Computed values

Crystal; Symmetry; Case; Functional; Remark; Result; lab value
ordered In₀.₂₅Al₀.₇₅P; P4̄m2, tetragonal; at 1 GPa; evGW0@r²SCAN; -; theoretical smallest direct gap 2.413 eV; -
rubidium zinc oxide (Rb₂ZnO₂); Ibam, orthorhombic; -; AM05; -; theoretical smallest direct gap 2.039 eV; -
ordered InP₀.₄As₀.₂Sb₀.₄; R3m, rhombohedral; -; HISS; -; theoretical smallest direct gap 0.205 eV; -
delafossite silver indium oxide; -; uniaxial strain ε = +2.4% along [11̄00]; GW (G₀W₀@r²SCAN); -; theoretical smallest direct gap 2.474 eV; unstrained AgInO2 (3-layer polytype, R-3m): smallest direct gap 3.0 eV (powder, diffuse reflectance)
ordered Mg₀.₂₅Zn₀.₇₅Se; Pmm2, orthorhombic; -; HSE06; -; "theoretical smallest direct gap 2.659 eV; hole mass (harmonic mean over directions) 0.341 m_e"; -
CsNbO3; P4mm; on the lattice of TlNbO3; evGW0@PBEsol; -; theoretical smallest direct gap 4.343 eV; -
Cs₂SeF₂Cl₄; I4/mmm, tetragonal; uniaxial [110] strain of +2.25%, laterally clamped; DD-RSH-CAM; -; theoretical smallest direct gap 5.279 eV; -
BeZn₂S₂Te; P3m1, trigonal; -; M06-HF; -; theoretical smallest direct gap 6.576 eV; -
Tl₂PbGeBr₆; R3, rhombohedral; -; r2SCAN; -; theoretical smallest direct gap 2.476 eV; -
CaZnAsF; P4/nmm, tetragonal; -; HSE06; -; theoretical smallest direct gap 1.955 eV; -
rubidium potassium sulfide (RbKS); P4/nmm, tetragonal; -; r2SCAN; -; theoretical smallest direct gap 2.695 eV; -
BaSrBi2O2Te3; Cm; -; HSE06; -; theoretical smallest direct gap 1.728 eV; -
hexagonal boron nitride; -; under +1.5% shear between [0001] and [11̄00]; evGW@r²SCAN; -; theoretical smallest direct gap 7.203 eV; BN (hexagonal (h-BN), P63/mmc): smallest direct gap 6.45 eV (film, doped, 300 K, photocurrent excitation spectroscopy)
lithium thallium zirconium fluoride (LiTlZrF₆); P312, trigonal; (0001)-plane biaxial strain: +3%; AM05; -; theoretical smallest direct gap 5.624 eV; -
ordered ZnS₀.₅Se₀.₂₅Te₀.₂₅; Cm, monoclinic; at the lattice parameters of Sn₄S₂SeTe; M11; -; theoretical smallest direct gap 6.659 eV; -
ordered Zn₀.₈Hg₀.₂Te; R3m, rhombohedral; at the lattice parameters of Cd₄HgTe₅; HSE06; -; theoretical smallest direct gap 0.722 eV; -
Hf₂N₂Se; P3̄m1, trigonal; -; HSE12; -; theoretical smallest direct gap 3.134 eV; -
KSbS₂; C2/c, monoclinic; uniaxial strain ε = -1.5% along [010]; LDA; -; theoretical smallest direct gap 1.515 eV; unstrained KSbS2 (C2/c): band gap 1.67 eV (polycrystal, 300 K, database entry flagged as not calculated)
indium(III) nitride (InN); F4̄3m, cubic; at 2.5 GPa; HSE06; -; theoretical smallest direct gap 0.603 eV; InN (zincblende, F-43m) at ambient pressure: band gap 0.61 eV (direct)
AlIn2GaO6; P-6m2; on the lattice of ScIn2GaO6; CAM-B3LYP; -; theoretical smallest direct gap 6.286 eV; -
ferroelectric orthorhombic hafnia; -; under +3.6% shear between [100] and [010]; HSE06; -; theoretical smallest direct gap 6.238 eV; unstrained HfO2 (monoclinic, P21/c): smallest direct gap 5.61 eV (powder, 300 K, diffuse reflectance)
calcium zirconium hafnium oxide (CaZrHf₂O₇); C2, monoclinic; (001)-plane biaxial strain: +1%; vdW-DF-C09; -; theoretical smallest direct gap 4.673 eV; -
SnGeSb₂S₅; R3m, rhombohedral; -; HSE03; doubtful: the gap is so narrow that the bands may be crossed or inverted; theoretical smallest direct gap 0.219 eV; -
RbKNb2O6; R3m; -; HSE12s; -; theoretical smallest direct gap 4.045 eV; -
magnesium boron nitride (Mg₃BN₃); P4/mmm, tetragonal; at 10 GPa; HSE06; -; theoretical smallest direct gap 1.557 eV; -
SrPtSeO₆; P312, trigonal; -; PBE0; -; theoretical smallest direct gap 4.820 eV; -
B3 beryllium sulphide; -; uniaxial strain ε = +1% along [110]; HSE06; -; theoretical smallest direct gap 6.821 eV; -
ordered Hf₀.₅Zr₀.₅GeO₄; Cm, monoclinic; at 5 GPa; r²SCANh+SOC; -; theoretical smallest direct gap 5.646 eV; -
InB4NAs4; R3m; -1.2% biaxial strain in the (10-10) plane; LDA; -; theoretical smallest direct gap 0.320 eV; -
lanthanum gold selenide (LaAuSe₂); C2/m, monoclinic; -; r2SCAN; -; theoretical smallest direct gap 1.422 eV; -
rubidium hexafluorohafnate (Rb₂HfF₆); P3̄m1, trigonal; -; HSE06; -; theoretical smallest direct gap 9.549 eV; -
TiSnSSe₃; P3m1, trigonal; at 1.5 GPa; HSE06; -; theoretical smallest direct gap 0.968 eV; -